CuPt intermetallic [No. 129] by EAM (force field) -> lowest Γ-point phonon frequency excluding acoustic modes (imaginary reported as negative) 88.38 cm-1
LiTiRhPb intermetallic [No. 216], +1% uniaxial strain along [001], other dimensions held by DFT (r2SCAN) (remark: without LO-TO splitting) -> highest-frequency Γ mode without LO–TO splitting 375 cm-1
L12 NiPt3 [Pm-3m] by DFT (LDA) (remark: doubtful) -> net spin moment 0.21 μB/atom
copper indium aluminum selenide (Cu2InAlSe4) [No. 121] by DFT (PBEsol) -> lowest Γ-point phonon frequency excluding acoustic modes (imaginary reported as negative) 54.56 cm-1
yttrium titanium oxide (YTiO) [No. 129] by rVV10 (remark: without LO-TO splitting) -> highest-frequency Γ mode without LO–TO splitting 342 cm-1
hafnium iron nickel silicide (HfFeNiSi2) [No. 119] by DFT (r2SCAN) -> lowest Γ-point phonon frequency excluding acoustic modes (imaginary reported as negative) 137.4 cm-1
double perovskite TaAlSr2O6 [No. 225] by GAM -> mean atomic volume 12.2 Å³ per atom
rubidium gold bromide (Rb2AuBr) [No. 63] by DFT (PBEsol) (remark: without LO-TO splitting) -> highest-frequency Γ mode without LO–TO splitting 110 cm-1
ScCo4Zn [F-43m] by PET-OMat-S (machine-learned potential) (remark: without LO-TO splitting) -> highest-frequency Γ mode without LO–TO splitting 344 cm-1
Y4FeRuNi2 intermetallic [No. 139], -2.25% biaxial strain in the (110) plane by hybrid DFT (HSE06) -> N(E) within ~0.2 eV of E_F 0.284 states/eV per atom, strain energy E_s 11.99 meV/atom, average in-plane stress (σ_xx + σ_yy)/2 (tensile > 0) -4.777 GPa
Ga5PAs2Sb2 [No. 44] by DFT (PBEsol) -> compression modulus 63 GPa
LaHg3Al intermetallic [No. 107], -0.5% biaxial strain in the (001) plane by SevenNet-l3i5 (machine-learned potential) -> mean atomic volume 25.0 Å³ per atom
titanium gold chloride (TiAuCl6) [No. 2] by MS0 -> net spin moment 0.12 μB/atom
hafnium vanadium oxide (HfVO4) [No. 109] by DFT (LDA) (remark: doubtful: it includes the strain energy of another functional's geometry) -> energy of mixing ΔE_mix (reference states: VO2 and HfO2, both in space group P42/mnm) 73.18 meV/atom
strontium titanium niobium oxide (SrTiNb2O8) [No. 12] by SevenNet-0 (machine-learned potential) -> compression modulus 51 GPa
cesium lanthanum selenide (CsLaSe2) [No. 164] by DFT (r2SCAN) -> mean atomic volume 36.8 Å³ per atom
ordered ZnS0.25Se0.75 [No. 156] by hybrid DFT (HSE06) -> lattice parameter along the a axis 3.978 Å, c lattice constant 13.05 Å, crystallographic density D_x 4.925 g cm⁻³, mean nearest-neighbour (NN) spacing 2.421 Å, shortest Se–neighbor distance in the first coordination shell 2.451 Å, d_max from Se to its first coordination shell 2.477 Å
Sc2MgSiN4 [No. 121] by RPA@r²SCAN -> formation energy per atom -1.40 eV atom⁻¹
ordered Sr0.75Ca0.25Br2 [No. 139] by DFT (PBEsol) -> Voigt–Reuss–Hill shear modulus 10.42 GPa, aggregate Young's modulus Y (VRH) 28.26 GPa, C11 66.97 GPa, C12 15.45 GPa, C13 15.37 GPa
HP-Bi2O3, +1.6% biaxial strain in the (0001) plane by DFT (r2SCAN) -> lattice parameter along the a axis 7.928 Å, c lattice constant 6.075 Å, crystallographic density D_x 9.360 g cm⁻³, mean nearest-neighbour (NN) spacing 2.119 Å, shortest O–neighbor distance in the first coordination shell 2.114 Å, d_max from O to its first coordination shell 2.402 Å [observed: unstrained Bi2O3 (α (bismite), P21/c): density = 9.37 g/cm³ (calculated from unit cell, X-ray density)]
NaAgMgSnS4 [I-4] by hybrid DFT (HSE06) -> computed min. direct gap 2.315 eV
yttrium scandium indium nitride (YSc2In2N5) [No. 8], +1.5% biaxial strain in the (001) plane by DFT (PBEsol) (remark: without LO-TO splitting) -> highest-frequency Γ mode without LO–TO splitting 591 cm-1
skutterudite IrSb3, -1.6% biaxial strain in the (111) plane by DFT (PBEsol) -> mean atomic volume 24.5 Å³ per atom [observed: unstrained IrSb3 (Im-3): volume = 24.73 Å³/atom (diffraction)]
ordered W0.75Mo0.25N [No. 187] by DFT (PBEsol) -> computed VBM–CBM gap 0.00 eV